DFT results

With LDA, we obtain for BeCAs2 (#122) a volume of 15 Å^3/atom. With PET-OMAD-S (machine-learned potential), we obtain for GeSn3TeSe3 (Imma) (Imma order with 42% unlike pairs) a volume of 26 Å^3/atom. With r2SCAN, we obtain for CuAgNiCo (#25) (under uniaxial strain of +1% in the [001] direction) a volume of 13 Å^3/atom. Calculations on hcp Fe (P63/mmc) with PBEsol yield a volume of 10 Å^3/atom. In the lab, Fe (Im-3m) shows a volume of 11.70 Å³/atom (8 K, diffraction). Calculations on ordered Ti0.5Zr0.5N (#187) with PBEsol yield a volume of 11 Å^3/atom. Calculations on Pd5Re3 (#65) with r2SCAN yield a volume of 15 Å^3/atom. Calculations on B-Ta2O5 (C2/c) with MACE-MPA-0 (machine-learned potential) yield a volume of 12 Å^3/atom. As measured, Ta2O5 (Pmmm) has a volume of 12.73 Å³/atom (diffraction). With r2SCAN, we obtain for ordered CdS0.2Se0.8 (#87) a volume of 23 Å^3/atom. With PBEsol, we obtain for AlAgSTe (#9) (ordered, space group P1, 67% unlike pairs) a volume of 25 Å^3/atom. With BEEF-vdW, we obtain for C22H14N2 (#14) (under an applied pressure of 3 GPa) a volume of 9 Å^3/atom. In experiments on C22H14N2 (P21/c) at ambient pressure, the volume is 9.59 Å³/atom (293 K, diffraction). Calculations on AlCu3 (#194) (under biaxial strain of -2.25% in the (10-10) plane) with PET-MAD-S 1.6 (machine-learned potential) yield a volume of 12 Å^3/atom. Calculations on Cs6H2ClF3 (Cm) with r2SCAN+D3(BJ) yield a volume of 30 Å^3/atom.